Sr2PbO4 (strontium orthoplumbate) (space group Cmce, No. 64), gap: HSE06, wavelength: 589, thickness: 500
functional: r²SCAN
calculated Kane parameter Ep for the transition across the lowest direct bandgap: 0.00 eV

rutile titania
functional: time-dependent r2SCAN
main peak position of the TDDFT energy-loss function: 47.8 eV

Au6Si2Y (space group P4/mmm, No. 123)
functional: r²SCAN
phonon-limited resistivity at 300 K along the most conductive direction (r2SCAN): 23.41 μΩ cm
resistivity ratio of the least conductive to the most conductive direction at the r2SCAN level: 1.08
r2SCAN electron-phonon resistivity at 77 K in the Ziman approximation: 5.20 μΩ cm
temperature coefficient of the phonon-limited resistivity at 300 K in r2SCAN: 0.347 % per K
Drude mean free time of electrons at 300 K from the r2SCAN functional: 7.5 fs
r2SCAN plasma frequency: 5.23 eV

wurtzite InP (space group P63mc)
functional: HSE
calculated energy band gap: 1.48 eV
experimental value: InP (P63mc): band gap 1.42 eV (nanostructure, 300 K, photoluminescence)

ScAlO3 perovskite (space group Pnma)
functional: PBE0, of the electrons alone, at long wavelengths
birefringence δ: 0.046
optical refractive index: 1.964

ZnBeSe2 (space group I-42d)
functional: HSEsol
calculated energy band gap: 3.45 eV

Al4Li4NiSi4 (space group P-43m, No. 215)
functional: r²SCAN
magnetic moment per atom: 0.00 Bohr magnetons per atom

NaMg4Ga (space group Pmma)
functional: r²SCAN
magnetic moment per atom: 0.00 Bohr magnetons per atom

GaGeNSr2 (space group P2_1/m, No. 11)
functional: r²SCAN
formation energy from the elements: -0.81 eV/atom

MgMn4O8 (space group P-1, No. 2)
functional: r2SCAN+U
compression modulus: 108 GPa

Ba6HfO8 (space group Fm-3m, No. 225)
functional: Boltzmann equation in r2SCAN
relative coherence contribution to the lattice thermal conductivity at 300 K (r2SCAN): 20.7 %
max/min LTC anisotropy at 300 K (DFT-r2SCAN + BTE): 1.00
minimum principal component of κph(300 K) from the BTE at the r²SCAN level: 1.85 W/m·K
mean relative phonon linewidth at 300 K (r2SCAN): 5.6 %
mean κ_lat at T = 300 K obtained by solving the phonon Boltzmann equation with r2SCAN force constants: 1.85 W/m·K

Hf2N (space group Pnnm), (111) surface
functional: r²SCAN
work function: 4.01 eV

GePd3Tm4 (space group Pmm2, No. 25)
functional: anisotropic Eliashberg theory in r2SCAN
Tc (anisotropic Eliashberg, r2SCAN): 0.5 K

GeSmZn (space group P6_3/mmc, No. 194)
functional: r²SCAN
remark: 4f moments left out
magnetic moment per atom: 0.00 Bohr magnetons per atom

C2PtTi3 (space group P6_3/mmc, No. 194), (0001) surface
functional: r²SCAN
surface energy per unit area: 2.04 J m-2

AgGeSr (space group P-6m2, No. 187), (10-11) surface
functional: r²SCAN
surface energy per unit area: 0.50 J m-2

IrV3O9 (space group C2/c)
functional: Meep, on r2SCAN with the gap of HSE06
extinction ratio of the wire-grid polariser at a wavelength of 248 nm: 20.4 dB
TM transmittance of the wire-grid polarizer at 248 nm: 50 %

Sr2CuGeSi2 (space group Fmmm)
functional: GGA-PBEsol
phonon contribution to the resistivity at T = 300 K along the best-conducting axis: 40.23 μΩ cm
resistivity anisotropy ρ_max/ρ_min: 2.89
Ziman resistivity ρe-ph at T = 77 K: 8.41 μΩ cm
temperature coefficient of the phonon-limited resistivity at 300 K: 0.371 % per K
Drude relaxation time at 300 K: 26.1 fs
Drude plasma frequency ωp from PBEsol: 1.79 eV

Rh5Y (space group P6/mmm, No. 191)
functional: r²SCAN
density ρ: 10.04 g/cc
formation energy ΔEcp relative to the most competing phases: 79 meV per atom
E_coh per atom: 5.54 eV/atom
Fermi-level density of states: 1.16 per eV per atom

pseudowollastonite-type strontium metasilicate
functional: Boltzmann equation in r2SCAN
relative coherence contribution to the lattice thermal conductivity at 300 K (BTE, r2SCAN): 11.35 %
max/min LTC anisotropy at 300 K (DFT-r2SCAN + BTE): 1.41
minimum principal component of κph(300 K) from the BTE at the r²SCAN level: 2.63 W/m·K
mean relative phonon linewidth at 300 K (r2SCAN): 2.2 %
mean κ_lat at T = 300 K obtained by solving the phonon Boltzmann equation with r2SCAN force constants: 3.00 W/m·K

GePd8 (space group I4/mmm, No. 139)
functional: r2SCAN+rVV10
density ρ: 11.67 g/cc
formation energy ΔEcp relative to the most competing phases: 39 meV per atom
E_coh per atom: 4.58 eV/atom
Fermi-level density of states: 1.15 per eV per atom

LiNbO3-type magnesium metastannate
functional: r²SCAN
volume: 11.1 Å³/atom

Hg3WO6 (space group P-1)
functional: HSE06, with r2SCAN's spin-orbit correction
calculated photodiode Eg: 2.30 eV

HfNdO6Sb (space group P312, No. 149), temperature: 300, grain: 20, mass of: Nd, mass: 45.0
functional: Boltzmann equation in r2SCAN, with Nd's mass set to 45
wave-like tunneling fraction of the lattice thermal conductivity at 300 K from the Boltzmann transport equation in r2SCAN with the mass of one element altered: 3.15 %
four-phonon contribution to the total scattering rate of heat-carrying phonons at 300 K with one element's mass modified (BTE, r2SCAN): 3.4 %
κ-weighted median phonon MFP at 300 K with mass substitution on one element (Boltzmann transport, r2SCAN meta-GGA): 45.6 nm
a-axis lattice thermal conductivity κ_lat at 300 K with mass substitution on one element (r2SCAN, phonon BTE): 8.80 W/m·K
b-direction κph at 300 K from the Peierls–Boltzmann equation at the r²SCAN level, with one element assigned a different atomic mass: 8.80 W/m·K
r²SCAN Boltzmann transport lattice thermal conductivity κ_lat along c at 300 K with an artificial mass for one element: 6.02 W/m·K

ordered ZnTe0.5Se0.5 (space group P-4m2, No. 115)
functional: ensemble Monte Carlo (on r2SCAN's valleys corrected by HSE06)
average electron velocity over the first 50 nm at 100 kV/cm: 3.33 10⁷ cm/s
electron drift velocity under an applied field of 100 kV/cm: 0.72 10⁷ cm/s

Sc3Se2S2 (space group C2/m)
functional: r²SCAN
magnetic moment per atom: 0.00 Bohr magnetons per atom

GeHfMo (space group Pnma, No. 62)
functional: r²SCAN
compression modulus: 188 GPa

AlMgNO (space group Pca2_1, No. 29)
functional: r²SCAN
highest directional κL at 300 K (r2SCAN): 77.03 W/m·K

SrAg6Sn2 (space group P4/mmm)
functional: r²SCAN
compression modulus: 68 GPa

LiO3RbZn2 (space group P4_2/mnm, No. 136)
functional: Meep, on r2SCAN with the gap of HSE06
zone efficiency of a planar lens at 532 nm: 19 %

InGaBi2 (space group I-42d)
functional: GGA-PBEsol
compression modulus: 39 GPa

Co4O9Ta2 (space group P-3c1, No. 165)
functional: r2SCAN+U+rVV10
remark: without scattering by spins
r2SCAN+U phonon thermal conductivity in the a direction at 300 K from Boltzmann transport theory: 5.79 W/m·K
r2SCAN+U phonon thermal conductivity in the b direction at 300 K from the Boltzmann transport equation: 5.79 W/m·K
κL along c at 300 K (r2SCAN+U, phonon BTE): 5.77 W/m·K
average lattice thermal conductivity of the isotopically pure crystal at 300 K (BTE, r2SCAN+U): 5.81 W/m·K
largest eigenvalue of κ_lat (r2SCAN+U, phonon BTE, T = 300 K): 5.79 W/m·K